Crystal, Space group, Case, experiment, Theory, Remark, Result
Mg3La3Pt2Pd, P-62m, "(10-10) surface, 13.2 Å film", -, HSE06, -, theoretical electronic band gap 0.0 eV
Zr₈CrFe₂Pt, No. 21, -, -, r2SCAN, -, density of states within about 0.4 eV of the Fermi energy 1.056 states/eV per atom; spin polarization near the Fermi level -3.92 %
TaNbC2, P31m, "neutral Nb vacancy (3-fold site), 36-atom cell, from the pure elements", -, PET-MAD-S 1.6 (machine-learned potential), -, E_form 4.2 eV
modified-fluorite RuO₂, -, "Ir-for-Ru substitution, substitution level 1/8", -, r2SCAN, doubtful, energy of substitution 0.6 eV
alpha′-Ag₃In, -, "Li-for-In substitution, substitution level 1/8", -, LDA, doubtful: it includes the strain energy of another functional's geometry, energy of substitution -0.6 eV
In2AlPSb2, I-4m2, "(100) surface, 6.6 Å film", -, r2SCAN, -, surface energy 0.6 J m⁻²
SrRuGe3, I4mm, "(100) surface, 6.6 Å film", -, PBEsol, -, density of states within about 0.2 eV of the Fermi energy 0.626 states/eV per atom
Mg₈In, No. 139, "neutral Mg vacancy (next to 2 In and 10 Mg), Mg-rich case, periodic cell with 27 atoms", -, MACE-MPA-0 (machine-learned potential), -, E_form 0.7 eV
W, No. 229, -, volume = 15.85 Å³/atom (diffraction), HSE06, -, average volume per atom 16 Å³ per atom
Sr₂TeBr₂, No. 166, "neutral Te on the Br site, 35-atom simulation cell", -, HSE06+D3(BJ), -, theoretical widest DOS gap near the Fermi level E_F 2.205 eV; theoretical gap between the highest occupied and lowest unoccupied levels 1.066 eV; total spin moment m_s of the cell 1 μ_B; largest atomic spin magnetic moment 0.541 μ_B
PtCuAl, F-43m, "(110) surface, 6.1 Å film", -, vdW-DF3-opt1, -, density of states within about 0.2 eV of the Fermi energy 0.313 states/eV per atom
CaCdPb, No. 189, -, -, LDA, -, density of states within about 0.2 eV of the Fermi energy 0.222 states/eV per atom